Simulation summary

La2Nb2O9 (space group #12) was studied in PET-OMat-S (machine-learned potential), where its lowest optical phonon frequency at Γ (imaginary shown as negative) equals -561.0 cm⁻¹.

Within HSE06@PBE, demicheleite-(I) (BiSI) (space group Pnma) (-3% uniaxial strain along [100]) is found to have a computed smallest valence-to-conduction band gap at the same k-point of 2.492 eV. When unstrained BiSI (Pnma) is measured, the smallest direct gap is 1.63 eV (room-temperature photoluminescence peak).

Within DFT-LDA, AgCl (space group P63mc) is found to have a computed VBM–CBM gap of 0.89 eV. Experimentally, AgCl (rock-salt, Fm-3m) has a band gap of 3.2 eV (300 K, indirect).

NbCl2Br2 (space group Cm) (at 3 GPa) was studied in PBE+D3(BJ), where its atomic volume equals 23.7 Å^3/atom.

Within PET-OMat-S (machine-learned potential), Co5CuSn2 (space group Pmm2) is found to have an atomic volume of 13.2 Å^3/atom.

ordered Hf0.75Zr0.25O2 (space group #115) was studied in r2SCAN meta-GGA, where its computed smallest valence-to-conduction band gap at the same k-point equals 4.949 eV.

WMoS2Se2 (space group #187) (+3.6% biaxial strain in the (0001) plane, other dimensions held) was studied in MACE-MPA-0+D3(BJ) (machine-learned potential), where its total energy per atom referenced to zero strain equals 39.60 meV atom⁻¹ and its mean biaxial stress (tension positive) equals 8.248 GPa.

TaWMo2Si8 (space group #119) was studied in PET-OMAD-S (machine-learned potential), where its second-order elastic constant C44 equals 158.7 GPa.

Ni4SiGe3 (space group Cm) (-0.8% uniaxial strain along [100]) was studied in DFT (PBEsol), where its density of states N(E) averaged over approximately E_F ± 0.2 eV equals 0.370 states/eV per atom, its total energy per atom referenced to zero strain equals 0.442 meV atom⁻¹ and its uniaxial stress (tension positive) equals -1.358 GPa.

Within DFT-LDA, CrNi4 (space group I4/m) (on the lattice of NbNi4) is found to have a magnetic moment of 0.00 μB/atom.

GaIn2AsSb2 (space group #44) was studied in PET-OMAD-S+D3(BJ) (machine-learned potential), where its elastic-constant Debye temperature T_D equals 208.7 K.

Co (space group Im-3m) was studied in DFT (PBEsol), where its magnetic moment equals 1.67 μB/atom. In the lab, Co (Im-3m) shows a saturation moment per atom of 1.41 μB (bcc).

A sheet of Hf2SnS3Se3 (-3% biaxial strain in its plane) was studied in PET-MAD-S 1.6 (machine-learned potential), where its total energy per atom referenced to zero strain equals 18.81 meV atom⁻¹ and its avg. in-plane σ_2D (tension > 0) equals -2.669 N/m.

Li2AuSn (space group #216) (on the lattice of Li2AuGe) was studied in DFT (PBEsol), where its second-order elastic constant C44 equals 67.15 GPa and its Poisson's ratio (Hill) equals 0.373.

Within DFT (PBEsol), In4Ga2As3Sb3 (space group #5) (+2.4% uniaxial strain along [001]) is found to have an atomic volume of 29.5 Å^3/atom.

Within DFT (PBE), PrFe5Ge (space group #194) is found to have an a-axis lattice constant of 4.933 Å and a unit-cell parameter c of 19.54 Å.

Within r2SCAN meta-GGA, MnP-type nickel monosilicide (at 3 GPa) is found to have an a-axis lattice constant of 5.098 Å, a cell parameter along the b axis of 3.324 Å, a unit-cell parameter c of 5.523 Å, a crystal density of 6.157 g/cm³, an average nearest-neighbor distance of 2.255 Å and a d_min(Si–first shell) of 2.255 Å. As measured, NiSi (orthorhombic, Pnma) at ambient pressure has a density of 5.92 g/cm³ (theoretical density). As measured, NiSi (Pnma) has a = 5.173, b = 3.338, c = 5.605 Å (diffraction, on the paper's own axes).

KCuH2O2 (space group C2) (at 10 GPa) was studied in PW91, where its computed smallest valence-to-conduction band gap at the same k-point equals 2.482 eV.

Within MACE-MPA-0 (machine-learned potential), Sb3Al3P5As (space group #25) is found to have an E_form of -0.08 eV atom⁻¹.

Within DFT (PBE), MnNi3 (space group #123) (-0.8% uniaxial strain along [001]) is found to have a maximum spin magnetic moment on a single atom of 2.908 μ_B, a total energy per atom referenced to zero strain of 0.298 meV atom⁻¹ and a uniaxial stress (tension positive) of -1.079 GPa. In experiments on unstrained MnNi3 (Cu3Au type, ordered, Pm-3m), the ordered moment is 3.18 μB (for Mn, 298 K, neutron diffraction).

Within r2SCAN+D3(BJ), elemental selenium (space group #152) (-1.5% biaxial strain in the (0001) plane) is found to have a computed VBM–CBM gap of 0.95 eV. As measured, unstrained Se (P3121) has a band gap of 1.75 eV (300 K).

Within DFT (PBEsol), Tl5AuBi6 (space group #139) (remark: doubtful) is found to have a density of states N(E) averaged over approximately E_F ± 0.4 eV of 0.601 states/eV per atom.

MnZn4 (space group #229) was studied in WC (remark: not the ground state; doubtful), where its density of states N(E) averaged over approximately E_F ± 0.4 eV equals 0.751 states/eV per atom.

B2 NiZn was studied in DFT (PBE), where its atomic volume equals 12.1 Å^3/atom. Experimentally, it has a volume of 12.30 Å³/atom (diffraction).